Computed values

| crystal | space group | case | theory | result | observed |
|---|---|---|---|---|---|
| FeBr₂ | - | two-dimensional crystal | DFT-PBEsol | lowest optical phonon frequency at Γ (imaginary shown as negative) 93.00 cm^-1 | - |
| Sn₃Si₃C₄Ge₂ | No. 156 | - | r2SCAN+rVV10 | V/N 16.9 A^3/atom | - |
| ordered In₀.₅Ga₀.₅N | No. 115 | under uniaxial strain of +3% in the [110] direction, other dimensions fixed | PET-OMAD-S (machine-learned potential) | strain energy 7.593 meV/atom; applied uniaxial stress (σ > 0 for tension) 5.986 GPa | - |
| Zn2SnGeO6 | R3 | +1% uniaxial strain along [0001] | DFT (LDA) | calculated electronic band gap 1.96 eV | - |
| SnGe₂Si₃N₈ | No. 5 | biaxially strained by -1% in the (001) plane | DFT-PBEsol | V/N 10.9 A^3/atom | - |
| Ge3As4 | I-43d | -1.6% biaxial strain in the (001) plane | SevenNet-l3i5+D3(BJ) (machine-learned potential) | V/N 21.7 A^3/atom | - |
| ordered Ge₀.₇₅Si₀.₂₅ | No. 156 | biaxially strained by -3% in the (0001) plane | B3PW91 | calculated electronic band gap 1.13 eV | - |
| Te | Pm-3m | - | SevenNet-0 (machine-learned potential) | V/N 32.7 A^3/atom | Te (P3121): volume = 33.99 Å³/atom (diffraction) |